Ta$_4$Cu$_2$O$_{11}$ (space group P2$_1$/m, #11) was studied in r2SCAN+U, where its G-modulus equals 58.8 GPa and its elastic modulus equals 160 GPa.
Within r2SCAN, LuFe$_{3}$CoAs$_{12}$ (space group R-3) is found to have a G-modulus of 98 GPa and an elastic modulus of 234 GPa.
LiCrTe$_2$O$_6$ (space group P3, #143) was studied in r2SCAN+U, where its G-modulus equals 39 GPa and its elastic modulus equals 94 GPa.
L12 FePd3 (space group Pm-3m) was studied in r2SCAN, where its G-modulus equals 72 GPa and its elastic modulus equals 192 GPa.
TeSe$_5$ (space group P1, #1) was studied in r2SCAN+rVV10, where its G-modulus equals 10 GPa and its elastic modulus equals 25 GPa.
Within r2SCAN, In2GeTe3 (space group Immm) is found to have a G-modulus of 21 GPa and an elastic modulus of 55 GPa.
Within r2SCAN, Ag2WMoO6 (space group Fm-3m) is found to have a G-modulus of 81 GPa and an elastic modulus of 219 GPa.
Within r2SCAN, Ba$_2$GeS$_4$ (space group Pnma, #62) is found to have a G-modulus of 12 GPa and an elastic modulus of 32 GPa.
V$_2$TiC$_3$ (space group P$\bar{3}$m1, #164) was studied in PBEsol, where its G-modulus equals 218 GPa and its elastic modulus equals 529 GPa.
Within r2SCAN, MgNaRbCl$_4$ (space group Pnma, #62) is found to have a G-modulus of 5 GPa and an elastic modulus of 13 GPa.
La4RuN5 (space group Immm) was studied in r2SCAN+rVV10, where its G-modulus equals 74 GPa and its elastic modulus equals 190 GPa.
Within r2SCAN, Ir$_3$Ru$_2$Mg (space group P4/mmm, #123) is found to have a G-modulus of 159 GPa and an elastic modulus of 396 GPa.
AlCo$_4$B$_4$ (space group Immm, #71) was studied in r2SCAN, where its G-modulus equals 127 GPa and its elastic modulus equals 326 GPa.
SnBiAgSeS$_2$ (space group P3m1, #156) was studied in r2SCAN+rVV10, where its G-modulus equals 18 GPa and its elastic modulus equals 48 GPa.
Within r2SCAN, Hf$_3$O (space group R$\bar{3}$c, #167) is found to have a G-modulus of 85 GPa and an elastic modulus of 217 GPa.
Al$_3$Co$_3$Si$_4$ (space group Im$\bar{3}$m, #229) was studied in r2SCAN, where its G-modulus equals 62 GPa and its elastic modulus equals 166 GPa.
VRhCa$_2$O$_6$ (space group P2$_1$/c, #14) was studied in r2SCAN+U, where its G-modulus equals 89 GPa and its elastic modulus equals 232 GPa.
SnMgCaO$_4$ (space group P2$_1$/c, #14) was studied in r2SCAN, where its G-modulus equals 89 GPa and its elastic modulus equals 224 GPa.
YbS$_2$ (space group Pa$\bar{3}$, #205) was studied in r2SCAN, where its G-modulus equals 21 GPa and its elastic modulus equals 55 GPa.
GeI$_2$Br$_2$ (space group F$\bar{4}$3m, #216) was studied in r2SCAN+rVV10, where its G-modulus equals 4 GPa and its elastic modulus equals 9 GPa.
RhSbO4 (space group Cmmm) was studied in r2SCAN, where its G-modulus equals 99 GPa and its elastic modulus equals 260 GPa.
Within r2SCAN+U, Fe$_2$O$_3$ (space group Cmc2$_1$, #36) is found to have a G-modulus of 22 GPa and an elastic modulus of 60 GPa. As measured, Fe2O3 (R-3c) has a Young's modulus of 228 GPa (298 K). As measured, Fe2O3 (hematite, R-3c) has a shear modulus of 91 GPa (298 K, isotropic average).
Within PBEsol, LaThSe2 (space group P4/mmm) is found to have a G-modulus of 33 GPa and an elastic modulus of 90 GPa.
Zr6CO2 (space group P-31m) was studied in r2SCAN, where its G-modulus equals 68 GPa and its elastic modulus equals 180 GPa.